DFT results

crystal  space group  system  functional  remark  result  experiment
Mg4CdZnO6  P-3m1, trigonal  -0.8% uniaxial deformation along [0001]  HSE06 hybrid DFT  -  theoretical lowest direct bandgap 3.929 eV  -
CoTeO  P4/nmm, tetragonal  -  DFT (PBEsol)  doubtful: the run may have ended in a false, metastable or unconverged electronic or spin state  unit-cell parameter a 3.890 Å; unit-cell parameter c 6.743 Å; theoretical density 6.593 g/cm3; nearest-neighbor distance averaged over all atoms 2.152 Å; mean nearest-neighbour (NN) distance of cobalt for a coordination number of 4 1.976 Å  -
Zr2Pt2GaAl  P-6m2  -  DFT-LDA  doubtful: it includes the strain energy of another functional's geometry  heat of formation -0.97 eV per atom  -
HfSiC2  P3m1, trigonal  +0.5% uniaxial deformation along [0001]  MN12-SX  -  theoretical energy gap 2.00 eV  -
ordered Hf1.25Zr0.75O  Cm, monoclinic  -  HSE06 hybrid DFT  -  N(E) within ~0.4 eV of E_F 0.262 states/eV per atom; formation energy referenced to the Pnnm phases of Zr2O and Hf2O -0.051 meV/atom  -
B1 InN  -  strained +6.75% in shear between [110] and [001]  r2SCAN+D3(BJ)  -  theoretical lowest direct bandgap 1.028 eV  unstrained InN (P63mc): band gap = 0.7 eV (photoluminescence)
RuZr  R-3m, rhombohedral  -  DFT-LDA  -  average volume per atom 16.5 Å3/atom  RuZr (Pm-3m): volume = 17.21 Å³/atom (diffraction)
ZnGa2SnN4  I-4  -  TM  -  average volume per atom 12.4 Å3/atom  -
NbNi8  I4/mmm  -  DFT (PBEsol)  -  polycrystalline transverse sound velocity 3.159 km/s; elastic-constant Debye temperature T_D 473.2 K  -
RbCO3  R-3c  -1.2% biaxial strain in the (11-20) plane  r2SCAN+SOC  -  theoretical energy gap 0.00 eV  -
Mg2Cd3ZnTe6  C222, orthorhombic  -  MGGAC  -  theoretical energy gap 2.70 eV  -
ordered NaAlS0.5Se1.5  C2, monoclinic  -  r2SCAN meta-GGA  -  minimum optical phonon frequency ω_min at the Γ point (imaginary modes negative) 67.91 cm⁻¹; average ε_∞ 4.176; static refractive index n(0) averaged over directions 2.044  -